{"formula": "rock-salt GaAs", "sg": "Fm-3m", "xc": "DFT-PBEsol", "volume [Å³/atom]": 18.7, "lab value": "GaAs (F-43m): volume 22.59 Å³/atom (diffraction)"}
{"formula": "hexagonal Zr2Se", "sg": "P63/mmc, #194", "xc": "hybrid DFT (HSE06)", "calculated band gap [eV]": 0.00}
{"formula": "triclinic AuGaTe2", "sg": "P1, #1", "case": "-0.5% biaxial strain in the (001) plane", "xc": "r2SCAN+D3(BJ)", "lowest optical phonon at the zone centre (negative if imaginary) [cm⁻¹]": 27.23}
{"formula": "CsHO", "sg": "Cmc21", "case": "+3% biaxial strain in the (001) plane", "xc": "DFT (r2SCAN)", "volume [Å³/atom]": 19.1}
{"formula": "tetragonal HfZrZnIn", "sg": "I4/mmm, #139", "case": "at 5 GPa", "xc": "DFT (r2SCAN)", "lowest optical phonon at the zone centre (negative if imaginary) [cm⁻¹]": 70.35}
{"formula": "orthorhombic Sc2ZrIn", "sg": "Pmm2, #25", "xc": "r2SCAN+SOC", "calculated band gap [eV]": 0.00}
{"formula": "TaTi2N3", "sg": "P31m", "xc": "PET-OMAD-S (machine-learned potential)", "bulk modulus [GPa]": 215}
{"formula": "rhombohedral Hg4S3Te", "sg": "R3m, #160", "xc": "DFT (LDA)", "volume [Å³/atom]": 27.2}
{"formula": "Ag5In", "sg": "P-6m2", "xc": "optB86b-vdW", "volume [Å³/atom]": 18.2}
{"formula": "Pb2F2ClBr", "sg": "P4mm", "xc": "PET-MAD-S 1.6 (machine-learned potential)", "elastic constant C44 [GPa]": 19.57, "Poisson's ratio (Hill average)": 0.317, "longitudinal speed of sound in a polycrystal [km/s]": 3.105, "transverse speed of sound in a polycrystal [km/s]": 1.606, "elastic Debye temperature [K]": 192.2}
{"formula": "HfGeO4", "sg": "I41/amd", "xc": "DFT (r2SCAN)", "electron effective mass [m_e]": 0.47}
{"formula": "rhombohedral NiCr2SnO6", "sg": "R3, #146", "xc": "r2SCAN+rVV10", "formation energy [eV/atom]": -2.02}